NbTa₂N₃ (P-62c), (10-10) slab, 13.6 Å film; r2SCAN meta-GGA; work function φ: 4.5 eV
Pb3SiGe2C6 (P31m), neutral Pb vacancy, 36-atom cell; r2SCAN+rVV10 (remark: doubtful); net spin magnetic moment per cell: 2 μ_B
half-Heusler PtMnSb, neutral Mn vacancy, 24-atom cell; DFT (PBEsol); mean density of states in a window of roughly ±0.4 eV centred on EF: 0.398 states/eV per atom; spin polarization ratio near the Fermi energy: 36.37 %; net spin magnetic moment per cell: 26.09 μ_B; largest on-site spin moment: 3.705 μ_B
Ba4Ti2PtO10 (Cmce), K substituting for Ba (9-fold site), 1 in 8; r2SCAN meta-GGA (remark: doubtful: it includes the strain energy of another functional's geometry); energy of substitution: 3.9 eV
ordered Hf₀.₅Ti₀.₅S₂ (Pc); DFT (PBE) (remark: doubtful); electron effective mass: 1.32 m_e
Ga₈Te₃SeS₄, atomically thin sheet; WC (remark: doubtful); electron affinity: 3.8 eV
InI (Cmcm), atomically thin sheet, 2 layers; rev-vdW-DF2; ionization potential (IP): 5.0 eV
SnSe2 (I41/amd), Al substituting for Sn, 1 in 8; DFT (PBE); energy of substitution: -0.4 eV
InCu3O2 (R-3m), (0001) surface, 9.8 Å film; WC (remark: doubtful: the gap is so narrow that the bands may be crossed or inverted); theoretical minimum direct energy gap: 0.032 eV
TiInAs₂ (P3m1), (11-20) slab, 6.3 Å film; DFT (PBE); largest on-site spin moment: 0.408 μ_B
zinc-blende Si₀.₅Ge₀.₅ (F-43m), (110) slab, 9.8 Å film, hydrogen-capped; DFT (PBE); theoretical minimum direct energy gap: 1.085 eV
In2S3 (P61), Al substituting for In (5-fold site), 1 in 12; PET-OMat-S (machine-learned potential); energy of substitution: -1.1 eV
CoCuSi2 (Pmc21), (010) surface, 5.7 Å film; DFT (PBEsol); mean density of states in a window of roughly ±0.2 eV centred on EF: 0.631 states/eV per atom
WHfO₄ (Cmmm), (010) slab, 3.5 Å film; r2SCAN meta-GGA (remark: doubtful: it includes the strain energy of another functional's geometry); specific surface energy: 1.3 J/m^2
InGaP2 (R3m), Sn substituting for In (site 1 of 2), 1 in 8; PW91 (remark: doubtful: it includes the strain energy of another functional's geometry); energy of substitution: 1.0 eV
ZnCd₂MgO₄ (P3m1); DFT (PBEsol); formation energy: -1.5 eV per atom
Al₃Li, (100)-oriented film, about 10 Å thick, with Mg for the outermost Al; PW91; mean density of states in a window of roughly ±0.2 eV centred on EF: 0.417 states/eV per atom
KLiSe (P4/nmm), Zn substituting for Li, 1 in 16; DFT (PBEsol); a: 4.463 Å; unit-cell parameter c: 7.238 Å; avg. dopant–NN distance (4 neighbors): 2.671 Å; relative change in mean atomic volume: 1.152 %
Hg₄Cd₄SSeTe₆ (Pmm2); MACE-MPA-0+D3(BJ) (machine-learned potential); G_VRH: 12.20 GPa; aggregate Young's modulus Y (VRH): 33.29 GPa; frequency of the highest optical mode at Γ in the computed cell: 248.4 cm-1; excess enthalpy over a mechanical mixture of Pmm2 Cd₈SSeTe₆ and Pmm2 Hg₈SSeTe₆: 1.958 meV atom⁻¹; VRH Poisson's ratio: 0.364; longitudinal wave speed cL in a polycrystal: 2.925 km/s
Hf₃Sr₂BaO₉ (P4/mmm); DFT (PBEsol); a: 4.115 Å; unit-cell parameter c: 12.35 Å
ordered GaP₀.₂As₀.₈ (R3m); DFT (PBEsol); theoretical largest Eg near the Fermi energy: 0.622 eV; theoretical electronic gap between occupied and empty levels: 0.622 eV [expt.: GaP0.2As0.8 (alloy, F-43m): band gap = 1.65 eV (300 K, direct, electroreflectance)]
Pb3S2Se (P-3m1), (11-20) surface, 6.4 Å film; DFT (PBE); average nearest-neighbor distance: 2.849 Å; z_max − z_min of the slab's atomic positions: 4.294 Å; closest atom–atom distance: 2.763 Å
ordered Sn₀.₅Ge₀.₅ (Fmmm); SevenNet-0 (machine-learned potential); formation energy: 0.1 eV per atom
MnS (Fm-3m), (001) slab, 12.4 Å film; DFT (PBEsol) (remark: not the ground state); work function φ: 4.0 eV
B₂AlAsSb₂ (P3m1), (11-20) slab, 7.6 Å film; DFT (PBEsol); ionization potential (IP): 4.9 eV
Pb₄Pd (Ccce), (110) slab, 5.9 Å film; DFT (PBEsol) (remark: doubtful); mean density of states in a window of roughly ±0.2 eV centred on EF: 0.540 states/eV per atom
NbSiC₂ (P3m1); AM05; mean density of states in a window of roughly ±0.4 eV centred on EF: 0.365 states/eV per atom
zinc-blende GaAs (F-43m), (110) surface, 16.3 Å film; PBE+D3(BJ); ionization potential (IP): 4.7 eV [expt.: ionisation energy = 5.56 eV ((110) face)]
cubic HgTe (F-43m); DFT (PBEsol); a: 6.518 Å; volumetric mass density: 7.874 g/cm^3; average nearest-neighbor distance: 2.822 Å; average distance d_avg from Hg to the 4 nearest atoms: 2.822 Å [expt.: a = 6.461 Å (zinc-blende), density = 8.12 g/cm³ (zincblende, 300 K)]
ordered Si₀.₅Ge₀.₃₇₅Sn₀.₁₂₅ (P3m1), neutral Ge vacancy (next to 4 Si), 32-atom cell; DFT-LDA; mean density of states in a window of roughly ±0.4 eV centred on EF: 0.197 states/eV per atom
MoSTe (P-3m1), atomically thin sheet, 1 layer; PBE+D3(BJ); average nearest-neighbor distance: 2.517 Å; z_max − z_min of the atomic positions: 3.389 Å; a: 3.321 Å
Co3Cu2 (Immm), (001) surface, 19.0 Å film; MACE-MPA-0 (machine-learned potential); specific surface energy: 1.6 J/m^2